formula  space group  system  expt.  method  remark  result
orthorhombic Fe3Co  Immm, #71  -  Fe3Co (phase not stated): saturation moment per atom 2.5 μB (approximate peak value of Fe-Co alloys near this composition)  r2SCAN  -  magnetic moment per atom 2.5 μB/atom
trigonal MgAl2GeO6  P-3m1, #164  -  -  GW (G0W0@HSE06)  -  calculated band gap Eg 3.3 eV
monoclinic Ag2CdSnSTe3  Cc, #9  -  -  HISS  -  average volume per atom 31 A^3/atom
cubic carbon  Fd-3m, #227  -  band gap 5.47 eV (diamond)  PBEsol+SOC  -  calculated band gap Eg 4.0 eV
cubic VAl4  Im-3m, #229  -  -  r²SCAN+SOC  doubtful  electronic DOS in a window of about ±0.2 eV centered on the Fermi energy 0.565 states/eV per atom
cubic VPd3  Pm-3m, #221  +3% uniaxial strain along [001]  -  r2SCAN  -  volumetric mass density 10.40 g/cm^3; ⟨dNN⟩ 2.720 Å; smallest first-neighbour distance of palladium 2.720 Å; longest Pd–X distance (X = first-shell neighbor) 2.773 Å; mean ε_trans -0.760 %
orthorhombic La2NiCu  Amm2, #38  -  -  r2SCAN  -  longest Ni–X distance (X = first-shell neighbor) 3.411 Å
cubic CaAs  Fm-3m, #225  -  -  PET-MAD-S 1.6 (machine-learned potential)  -  relative energy E_rel (reference: P-62m structure) 333.5 meV per atom
Cu3Pt2Ni  P3m1  -  -  LDA  -  magnetic moment per atom 0.1 μB/atom
orthorhombic Ba2PtCuAl4  Amm2, #38  -  -  PBEsol  -  lowest zone-center optical phonon frequency (negative if imaginary) 58.38 cm⁻¹
tetragonal Sr2RhFeSi2  P-4m2, #115  -  -  vdW-DF3-opt2  -  average volume per atom 23 A^3/atom
LuTiTaO6  P-31c  -  -  HSE06  -  average volume per atom 12 A^3/atom
rhombohedral Ga3AlPSb3  R3m, #160  -  -  PBEsol  -  electronic DOS in a window of about ±0.2 eV centered on the Fermi energy 0.045 states/eV per atom
monoclinic Ge2ZrTiO6  Pm, #6  -  -  r2SCAN  -  average volume per atom 13 A^3/atom
rhombohedral RuCo3Ag  R3m, #160  on the lattice of RuCo3Cu  -  PBEsol  -  ⟨dNN⟩ 2.408 Å; average nearest-neighbor distance at the 12-coordinate Ag site 2.617 Å
MnPd3Co3Pt  P4mm  -  -  TM  -  electronic DOS in a window of about ±0.2 eV centered on the Fermi energy 0.830 states/eV per atom; spin polarisation in the vicinity of the Fermi level -52.17 %; max. atomic spin moment ms 3.587 Bohr magnetons
tetragonal CuBaOH  P4/nmm, #129  -  -  MACE-MPA-0 (machine-learned potential)  without LO-TO splitting  ω_max(Γ) 734 cm⁻¹
C3H12GaN  R3m  at 6 GPa  -  HSE06+D3  -  volumetric change -24.06 %
cubic Fr2TeCl6  Fm-3m, #225  +0.8% biaxial strain in the (110) plane  -  CAM-B3LYP  -  lowest photon energy hν with α ≥ 10 μm⁻¹ 6.345 eV; reflectivity R(λ = 589 nm) 7.586 %; real part of the complex refractive index at 589 nm 1.760; 589 nm extinction coefficient 0.000; real part of the complex refractive index at 193 nm 2.701; 193 nm extinction coefficient 0.291
tetragonal Mn7CuO8  P4/mmm, #123  on the lattice of Mg7CuO8  -  PBEsol  -  electronic DOS in a window of about ±0.4 eV centered on the Fermi energy 0.545 states/eV per atom; spin polarisation in the vicinity of the Fermi level 16.67 %; polycrystalline shear modulus in the Voigt-Reuss-Hill approximation 45.49 GPa; Young's modulus E in the Hill approximation 124.5 GPa; elastic stiffness constant C11 216.9 GPa; elastic stiffness constant C12 129.9 GPa
hexagonal WTiS4  P-6m2, #187  -  -  rev-vdW-DF2  -  elastic stiffness constant C33 52.61 GPa; elastic stiffness constant C44 10.41 GPa; isotropic Poisson ratio (VRH) 0.260
orthorhombic Ba2SrCu3In9  Fmm2, #42  -  -  PET-MAD-S 1.6 (machine-learned potential)  -  average volume per atom 26 A^3/atom
KLaTe4  P4/nbm  -  -  r2SCAN  -  Debye temperature (elastic) 172.9 K
Ag2CuSbSe4  Pmm2  -  -  MS-PBEl  -  electronic DOS in a window of about ±0.4 eV centered on the Fermi energy 0.538 states/eV per atom